First-principles data

## CdCl2-type nickel(II) chloride, +2% (0001) biaxial strain, out-of-plane dimension fixed
LDA results
net magnetic moment μ: 0.7 μ_B/atom

## SrFe2ZrO6 (P4/mmm), at 9 GPa
LDA results
net magnetic moment μ: 0.3 μ_B/atom

## FePd3 (Pm-3m), lattice fixed to that of FeCo3
AM05 results
net magnetic moment μ: 0.9 μ_B/atom
observed: unstrained FePd3 (Cu3Au type (L1_2), Pm-3m): saturation moment per atom 0.975 μB

## CoAg (P-6m2), magnetic ordering: ferromagnetic
GGA-PBEsol results
net magnetic moment μ: 0.9 μ_B/atom

## Cd3MgCu2O6 (P31m)
HSE results
net magnetic moment μ: 0.2 μ_B/atom

## MnPtNi6 (Fm-3m)
WC results
net magnetic moment μ: 0.9 μ_B/atom

## InVP2Cl2 (Pm), under biaxial strain of -0.5% in the (100) plane
rev-vdW-DF2 results
net magnetic moment μ: 0.3 μ_B/atom

## Tl2In2Cr2O7 (P-3m1)
PBE+U results
net magnetic moment μ: 0.2 μ_B/atom

## Ti2V2Pt4Al7 (I4/mmm)
GGA-PBE results
net magnetic moment μ: 0.2 μ_B/atom

## FeNi (R-3m)
vdW-DF-cx results
net magnetic moment μ: 1.6 μ_B/atom
observed: FeNi (alloy, Fm-3m): saturation moment per atom 1.64 μB (magnetic induction)

## rhenium hexachloride (R-3)
SCAN results
remark: doubtful: the run may have ended in a false, metastable or unconverged electronic or spin state
net magnetic moment μ: 0.0 μ_B/atom

## Fe4Co3Ni (Cmmm), -1.5% uniaxial strain along [010]
r²SCAN results
net magnetic moment μ: 2.3 μ_B/atom

## Mn4Hf2Si5 (Ibam)
GGA-PBE results
net magnetic moment μ: 0.0 μ_B/atom

## FeOF (Pmn21), -3.6% biaxial strain in the (001) plane
PBEsol+U results
net magnetic moment μ: 0.0 μ_B/atom

## Hf2VSe6, sheet
BLYP results
net magnetic moment μ: 0.1 μ_B/atom

## NiAs-type MnSe (P63/mmc), +1% biaxial strain in the (0001) plane
PBE0 results
net magnetic moment μ: 0.0 μ_B/atom